Compound	Space group	System	Theory	Remark	Result	lab value
tetragonal Sn2AsP	P4/mmm	-	the learned potential PET-MAD, at its own relaxed structure and not DFT's	-	V_0 (MLIP-relaxed structure) 22.69 Å3/atom; formation energy ΔE_f with structures relaxed and evaluated by a machine-learned interatomic potential -0.002 eV/atom; MLIP energy above competing phases (MLIP-relaxed structures) 44 meV per atom	-
InSnCl3	P63mc	-	r2SCAN	-	magnetic moment 0.0 Bohr magnetons per atom	-
monoclinic CoCuF6	C2/m	-	r2SCAN+U	-	mean atomic volume 12 Å3/atom	-
orthorhombic IrCs2O3	Immm	-	r2SCAN+rVV10	the magnetic order is undecided	maximum on-site magnetic moment 0.56 Bohr magnetons; saturation magnetization 0.15 T; absolute spin polarisation at the Fermi level 55 %; lowest energy among non-FM spin configurations, referenced to FM 0.0 meV per magnetic atom	-
orthorhombic Ba3O2Cl2	Pnma	-	r2SCAN+rVV10	-	calculated minimum vertical gap between the valence and conduction bands 2.58 eV	-
LaMnSbO	P4/nmm	-	r2SCAN+rVV10	-	mean atomic volume 21 Å3/atom	-
tetragonal Ir2BaP2	I4/mmm	-	r2SCAN	-	magnetic moment 0.0 Bohr magnetons per atom	-
orthorhombic BeY2O4	Pnma	-	HSE06	-	calculated minimum vertical gap between the valence and conduction bands 5.77 eV	-
orthorhombic Sc2LiSbO6	Pmn2_1	-	PBEsol	-	calculated E_g 3.5 eV	-
ilmenite SnZnO3	-	-	r2SCAN	-	mass per unit volume 6.76 g/cm³; formation energy with respect to competing phases 55 meV per atom; cohesive energy per atom 4.37 eV/atom	-
orthorhombic MgSr2P2	Cmc2_1	-	HSE06	-	calculated minimum vertical gap between the valence and conduction bands 2.21 eV; mass per unit volume 3.24 g/cm³; formation energy with respect to competing phases -28 meV per atom	-
orthorhombic Sr2BaS4	Immm	-	r2SCAN	-	mass per unit volume 3.61 g/cm³; formation energy with respect to competing phases 79 meV per atom; cohesive energy per atom 4.54 eV/atom	-
monoclinic WVNaO6	P2_1/m	-	r2SCAN	-	formation energy from the elements -2.4 eV/atom	-
tetragonal Zn2KAs2	I4/mmm	-	r2SCAN+rVV10	-	bulk modulus B_0 37 GPa	-
tetragonal Co2BaKO4	I-4	-	r2SCAN+U	-	formation energy from the elements -1.7 eV/atom	-
MgNiO2	P4/mmm	-	HSE06	-	mean atomic volume 9 Å3/atom	-
tetragonal MnNa2P	P4/nmm	-	r2SCAN	-	maximum on-site magnetic moment 3.75 Bohr magnetons; saturation magnetization 0.00 T; absolute spin polarisation at the Fermi level 0.0 %; lowest energy among non-FM spin configurations, referenced to FM -481 meV per magnetic atom	-
hexagonal AlGaY	P-6m2	-	r2SCAN	-	mean atomic volume 21 Å3/atom	-
tetragonal In2TlRb2	I4/mmm	-	r2SCAN	-	ε_∞ (r2SCAN) 19.67	-
rhombohedral Sn4Rh	R-3m	-	r2SCAN	-	mass per unit volume 7.89 g/cm³; cohesive energy per atom 3.89 eV/atom; density of states at the Fermi energy 0.36 per eV per atom	-
trigonal Cu6NaRbS4	P-3m1	-	r2SCAN	-	mean atomic volume 23 Å3/atom	-
monoclinic FeMnSm2O6	P2_1/c	-	r2SCAN+U	-	mass per unit volume 7.20 g/cm³; formation energy with respect to competing phases 18 meV per atom	-
MnGe(BO3)2	R-3	double counting: following, kelvin: 600	PBEsol+DMFT at 600 K, paramagnetic	-	PM-phase electronic gap within DMFT 4.5 eV; largest long-time local moment (z component, paramagnetic DMFT) 4.9 Bohr magnetons; largest instantaneous local magnetic moment along one axis from DMFT 4.89 Bohr magnetons	-
Rb2Pb2O5	C2/m	-	HSE06	-	calculated E_g 1.8 eV	-
orthorhombic EuPb3Se4	Cmmm	-	r2SCAN+rVV10	the magnetic order is undecided	maximum on-site magnetic moment 6.82 Bohr magnetons; saturation magnetization 0.35 T; absolute spin polarisation at the Fermi level 73 %; lowest energy among non-FM spin configurations, referenced to FM 1 meV per magnetic atom	-
Heusler SnTiFe2	Fm-3m	-	PBE	-	mass per unit volume 8.40 g/cm³; formation energy with respect to competing phases -34 meV per atom; cohesive energy per atom 4.83 eV/atom; density of states at the Fermi energy 0.06 per eV per atom	-
cubic spinel Cr2CdO4	-	-	r2SCAN+rVV10	-	mean atomic volume 11 Å3/atom	volume = 11.34 Å³/atom (diffraction)
orthorhombic VOF2·H2O	Imm2	-	r2SCAN+rVV10	-	mass per unit volume 2.67 g/cm³; cohesive energy per atom 4.57 eV/atom	-
rhombohedral AlLuO3	R-3c	-	HSE06	-	mean atomic volume 10 Å3/atom	-
monoclinic Ir3AsS4	Cc	-	HSE06	-	calculated minimum vertical gap between the valence and conduction bands 1.77 eV	-
La5Lu3Hf8O28	R3m	-	r2SCANh	-	formation energy from the elements -3.8 eV/atom	-
HfP2S6	Fdd2	-	HSE06	-	calculated E_g 3.3 eV	-